RbAg3Te2 (C2/m): theory against experiment

Volume. Measurements give 28.47 Å³/atom (diffraction). Calculations give 29.14 Å³/atom with r2SCANh, 29.04 Å³/atom with r²SCAN, 26.6 Å³/atom with HSE06+D3, 28.06 Å³/atom with r2SCAN+rVV10, 28.06 Å³/atom with the RPA on the volume (on r2SCAN's orbitals), 29.75 Å³/atom with PET-OMat-S (machine-learned potential) and 27.4 Å³/atom with PBEsol.